Calculated properties

[r2SCANh] YAg2 (I4/mmm): average volume per atom = 21.2 Å3/atom
[revPBE+D3] hexagonal close-packed thulium (remark: 4f moments left out): spin moment of thulium = 0.00 μB; vs expt.: ordered moment = 7 μB (hexagonal, for Tm, neutron diffraction)
[PBEsol] Heusler Ru2MnGa (Fm-3m): a = 5.912 angstrom; vs expt.: a = 5.992 Å (L21, 298 K)
[LDA] ferroelectric sodium nitrite: B0 = 35 GPa; vs expt.: bulk modulus = 21.9 GPa (single crystal, X-ray diffraction in a diamond anvil cell)
[LAK] Magnéli phase V5O9: average volume per atom = 10.3 Å3/atom; vs expt.: volume = 10.09 Å³/atom (diffraction)
[MS2] matlockite-type bismuth oxychloride: a = 3.881 angstrom, cell parameter along the c axis = 7.560 angstrom; vs expt.: a = 3.898, c = 7.395 Å (tetragonal)
[r2SCAN] BiMn2O5 (Pbam) (remark: in its own antiferromagnetic order): net magnetic moment μ = 0.00 μ_B/atom
[r2SCAN] antimony pentoxide (C2/c): atomisation energy per atom = 4.17 eV atom⁻¹; vs expt.: cohesive energy = 4.2 eV per atom
[revPBE+D3] NdN (Fm-3m): a = 5.123 angstrom; vs expt.: a = 5.15 Å (NaCl type)
[BLYP] Nb3Se5Cl7 (P21/m) (remark: it relaxed far from the starting structure): average volume per atom = 74.7 Å3/atom; vs expt.: volume = 24.81 Å³/atom (diffraction)
[r2SCAN] Ag2PdO2 (Immm): atomisation energy per atom = 3.41 eV atom⁻¹
[r2SCAN+rVV10, Reuss's bound, as under hydrostatic pressure] manganese bismuth telluride (R-3m): B0 = 31 GPa
[B3LYP] Nd2Zr2O7 (Fd-3m) (remark: 4f levels left out): theoretical Eg = 5.55 eV
[revPBE+D3] cerium monosilicide (Pnma): net magnetic moment μ = 0.34 μ_B/atom; vs expt.: saturation moment per atom = 0.875 μB (orthorhombic FeB-type, single crystal)
[RPBE] PdIn (Pm-3m): average volume per atom = 18.6 Å3/atom
[HSE06] scheelite-type sodium periodate: a = 5.378 angstrom, cell parameter along the c axis = 11.985 angstrom; vs expt.: a = 5.34, c = 11.956 Å (scheelite, 303 K, X-ray powder diffraction)